Task: estimate the r2SCAN+U result for a (100) slab of TiSnO₄ (space group P-42₁m).
Answer: surface energy 1.2 J/m²

Task: estimate the r2SCAN+rVV10 result for AgPbBiTe₃ (space group Imm2).
Answer: formation enthalpy -0.3 eV per atom

Q: What does r2SCAN+rVV10 give for a (112) slab of calcium lanthanum sulfide (space group I-42d)?
A: The surface energy is 0.9 J/m².

Q: What does RPBE give for a (110) slab of gallium arsenide (remark: on (110), next to As and Ga)?
A: The Ea(H₂(g) dissociative adsorption, RPBE) is 1.114 eV, the RPBE transition-state energy for H₂ dissociation is 1.11 eV and the RPBE energy of H₂ fragments coadsorbed on neighboring sites is 0.17 eV.

Task: estimate the r2SCAN+U result for a (010) slab of Sr₃Co₂O₆ (space group C2/c) (on: cation) (remark: with the NH3 split).
Answer: Ead of NH₃ on a metal(loid) cation -0.99 eV

Task: estimate the r2SCAN meta-GGA result for Ca2ScPt7As3 (space group I-4m2).
Answer: crystal density 11.99 g cm⁻³, decomposition energy (negative if stable) -16 meV atom⁻¹, cohesion energy 5.36 eV per atom and DOS at the Fermi level 0.30 per eV per atom

Q: What does r2SCAN meta-GGA give for cadmium hafnate (space group R-3)?
A: The mean atomic volume is 13 Å3/atom.

Task: estimate the r2SCAN+U result for ZnRuO₄ (space group P2/c).
Answer: K0 161 GPa

Q: What does r2SCAN meta-GGA give for WMo3 (space group Fm-3m)?
A: The formation enthalpy is 0.0 eV per atom.

Q: What does r2SCAN+rVV10 give for SrMg₃In₂ (space group C2/m)?
A: The K0 is 38 GPa.

Task: estimate the r2SCAN meta-GGA result for Ag₆(TeO₆)(O₂) (space group R-3).
Answer: crystal density 7.20 g cm⁻³, decomposition energy (negative if stable) 42 meV atom⁻¹ and cohesion energy 3.19 eV per atom

Task: estimate the HSE06 hybrid DFT result for manganese bismuth telluride (space group R-3m).
Answer: calculated band gap Eg 1.1 eV
Measurements on it find a band gap of 0.17 eV (single crystal, 30 K, infrared interband onset).